Computed values

According to PBEsol, cubic AuBiPb [F-43m] has a V/N of 27.8 Å³ per atom. According to PBEsol, LuZnAl [Imma] has a K0 of 86 GPa. According to r²SCAN, AuInGeO4 [I-4] (on the lattice of AgInGeO4) has a min. optical phonon freq. at Γ (imag. as negative) of -79.05 1/cm. At the SevenNet-0 (machine-learned potential) level, rhombohedral Ga3InP3Sb [R3m] shows a V/N of 24.2 Å³ per atom. At the PET-OMAD-S (machine-learned potential) level, cubic ordered W0.375Mo0.625 [Im-3m] shows a G_Hill of 103.7 GPa, a Young's modulus E in the Hill approximation of 276.3 GPa, a stiffness matrix element C11 of 436.1 GPa, a stiffness matrix element C12 of 192.7 GPa, a stiffness matrix element C44 of 93.20 GPa and a Voigt-Reuss-Hill Poisson ratio ν_VRH of 0.332. At the PBEsol level, tetragonal HfIn6Sc4Ti [I4/mmm] shows a V/N of 20.8 Å³ per atom. According to PBEsol, monoclinic Ba4CuFeO6 [C2/m] (remark: without LO-TO splitting) has a highest-frequency Γ mode without LO–TO splitting of 612 1/cm. According to PBEsol, tetragonal As3Ga4InP2 [I-4m2] (remark: without LO-TO splitting) has a highest-frequency Γ mode without LO–TO splitting of 346 1/cm. According to M06-2X, Al6PAs5 [P-4m2] has a calculated energy gap of 4.02 eV. At the r²SCAN level, tetragonal Mo5Sb2Ti [P-4m2] shows a V/N of 16.5 Å³ per atom. At the LDA level, trigonal BeCd3STe3 [P3m1] shows a calculated energy gap of 0.34 eV. At the PBEsol level, cubic ordered Hf0.5Zr0.5Zn [Fm-3m] (remark: doubtful) shows an electron-phonon interaction constant lambda of 0.090 and a mean free path of electrons at 300 K of 18.59 nm. At the SOGGA level, CuAlGe2O6 [R3] (at 8 GPa) shows a V/N of 9.1 Å³ per atom. At the r²SCAN level, Ti4RhPd [P4/mmm] shows a V/N of 15.6 Å³ per atom. According to GFN1-xTB (tight binding), wurtzite beryllium telluride [P63mc] (-0.75% biaxial strain in the (11-20) plane) has a V/N of 21.2 Å³ per atom. According to WC, orthorhombic AgCs2F3 [Immm] has a calculated smallest direct gap of 2.122 eV. At the PET-OMat-S (machine-learned potential) level, monoclinic AgAl4CuSi2Sr2 [C2] shows a G_Hill of 41.08 GPa, a Young's modulus E in the Hill approximation of 101.4 GPa, a highest Γ-point phonon frequency of the simulation cell of 362.0 1/cm, a formation energy referenced to the Imm2 phases of SrAgAl2Si and SrCuAl2Si of -2.027 meV per atom, a Voigt-Reuss-Hill Poisson ratio ν_VRH of 0.235 and a longitudinal sound speed in the polycrystalline material of 5.320 km s⁻¹. At the PBEsol level, tetragonal Ge2Si [I41/amd] (+2% biaxial strain in the (110) plane) (remark: doubtful: the gap is so narrow that the bands may be crossed or inverted) shows a calculated smallest direct gap of 0.390 eV. At the PBEsol level, BaCo2GeP [I4mm] (remark: without LO-TO splitting) shows a highest-frequency Γ mode without LO–TO splitting of 409 1/cm. According to r²SCAN+D3(BJ)+SOC, trigonal Pt2Se6Sn [P-3m1] (+1.5% biaxial strain in the (0001) plane) has a N(E) within ~0.2 eV of EF of 0.105 states/eV per atom, a strain-induced change in total energy of 5.058 meV per atom and a direction-averaged in-plane stress σip (positive for tension) of 2.326 GPa. At the r²SCAN-L level, cubic InNbPt [F-43m] shows a directionally averaged hole effective mass (harmonic mean) of 0.190 m₀. According to r²SCAN, cubic Ca3F8Pb [Pm-3m] (-0.8% biaxial strain in the (001) plane) has a V/N of 14.2 Å³ per atom. According to LDA, trigonal GeSi4Sn [P3m1] (at 2 GPa) has a V/N of 21.7 Å³ per atom. According to MS-B86bl, tetragonal platinum [I4/mmm] has a V/N of 15.1 Å³ per atom. In the lab, Pt (Fm-3m) shows a volume of 15.08 Å³/atom (diffraction).